Computed values

crystal, symmetry, functional, cell volume per atom [Å^3/atom], measured
As4 Hf1 Pd4 Ti1 Zr1, "Pm, No. 6", DFT (r2SCAN), 17.7, -
Gd3 In5 O12, "Ia-3d, No. 230", DFT (r2SCAN), 14.0, -
C1 Fe2 Ru1 Sc1, "P4/mmm, No. 123", DFT (r2SCAN), 12.4, -
B1 Ca1 N1 Ru1, "P4/nmm, No. 129", DFT (r2SCAN), 13.0, -
Co4 Mg1 O36 P12, "P1, No. 1", r2SCAN+U, 12.0, -
Cs1 Nd1 S4 Sn1, "P21/m, No. 11", r2SCAN+rVV10, 29.9, -
Br2 Cs4 O1, "I4/mmm, No. 139", r2SCAN+rVV10, 41.5, -
Ba1 In11 Sn1, "C2/m, No. 12", DFT (r2SCAN), 28.4, -
Al1 Cr8 Zr3, "P1, No. 1", DFT (r2SCAN), 16.4, -
Ba6In2P, P21/c, DFT (r2SCAN), 47.2, -
Cs3 Sn1 Te3, "C2/c, No. 15", r2SCAN+rVV10, 45.7, "volume 45.48 Å³/atom (223 K, diffraction)"
B6 Ce2 Ni21, "Fm-3m, No. 225", DFT (r2SCAN), 10.3, volume 10.50 Å³/atom (diffraction)
Ba2AgGe3, Fmmm, DFT (r2SCAN), 28.1, -
HfZrNiRh, F-43m, DFT (r2SCAN), 16.8, -
Ho3 In5, "Cmcm, No. 63", DFT (r2SCAN), 25.2, -
Ag1 Au3 Ba2 Ge4, "P-4m2, No. 115", DFT (r2SCAN), 22.8, -